Calculated properties

GaBP$_{2}$ (No. 156), +3% biaxial strain in the (0001) plane, other dimensions held by HSE06 hybrid DFT → calculated min. direct gap 1.021 eV, strain energy 23.03 meV/atom, mean in-plane normal stress in the tension-positive convention 7.320 GPa
Cs2AgCl7 (I4/mmm) by HSE06 hybrid DFT → calculated min. direct gap 1.803 eV
Li$_{2}$YAlSeS$_{3}$ (No. 6), on the lattice of Li2YScSeS3 by DFT (PBEsol) → calculated min. direct gap 1.655 eV
ZrSn$_{3}$S$_{3}$Se$_{5}$ (No. 156), on the lattice of TiSn3S3Se5 by rSCAN → calculated min. direct gap 1.152 eV
LiGeN (P63mc) by HSE06 hybrid DFT → calculated min. direct gap 3.247 eV
TiGeO$_{4}$ (No. 119), +1% biaxial strain in the (001) plane by M06 → calculated min. direct gap 4.776 eV
Li6AgAuO2 (P-6m2) by HSE06 hybrid DFT → calculated min. direct gap 1.140 eV
Mg$_{2}$Sn$_{2}$Se$_{3}$Te (No. 8), -3% biaxial strain in the (100) plane by CAM-B3LYP → calculated min. direct gap 3.060 eV
AlGaTa2O8 (Cm) by HSE06 hybrid DFT → calculated min. direct gap 6.083 eV
CaSnSSe (Pmm2), on the lattice of SrSnSSe by r2SCAN meta-GGA → calculated min. direct gap 0.623 eV
Rb$_{4}$SeTe (No. 166) by vdW-DF3-opt1 → calculated min. direct gap 1.807 eV
In$_{7}$AlP$_{8}$ (No. 160), on the lattice of In7AlAs8 by MS1 → calculated min. direct gap 0.672 eV
Tl3VSe4 (I-43m), +3% biaxial strain in the (111) plane by DFT (PBEsol) → calculated min. direct gap 1.402 eV
ScGeTe$_{3}$ (No. 162) by r²SCAN+rVV10 → calculated min. direct gap 1.100 eV
Li$_{2}$MgHgF$_{6}$ (No. 146), +3% uniaxial strain along [0001], other dimensions held by M06-2X → calculated min. direct gap 8.639 eV
TlAuI$_{2}$ (No. 12) by B1WC → calculated min. direct gap 2.849 eV
BaYF$_{5}$ (No. 123), -1.5% biaxial strain in the (001) plane by HISS → calculated min. direct gap 9.767 eV
HfSnPtSe$_{6}$ (No. 146), -2.4% biaxial strain in the (0001) plane by HSE06+D3(BJ) → calculated min. direct gap 1.851 eV, strain energy 10.77 meV/atom, mean in-plane normal stress in the tension-positive convention -3.172 GPa
ZrIrAs (No. 216), on the lattice of TiIrAs by DFT-LDA → calculated min. direct gap 1.220 eV
Ca$_{3}$S$_{2}$Te (No. 164) by PBEsol+D3(BJ) → calculated min. direct gap 1.850 eV
cubic ZrO$_{2}$ by HSE06 hybrid DFT → calculated min. direct gap 5.423 eV; vs measured: ZrO2 (monoclinic, P21/c): smallest direct gap 5.3 eV (electron energy loss spectroscopy)
KCaI$_{2}$Br (No. 1), +3% biaxial strain in the (001) plane by evGW0@r²SCAN → calculated min. direct gap 6.418 eV
rhombohedral Al4C3 (R-3m), +2.4% uniaxial strain along [11-20], other dimensions held by DFT (PBEsol) → calculated min. direct gap 1.882 eV
CsNO$_{3}$ (No. 155) by vdW-DF-cx → calculated min. direct gap 3.128 eV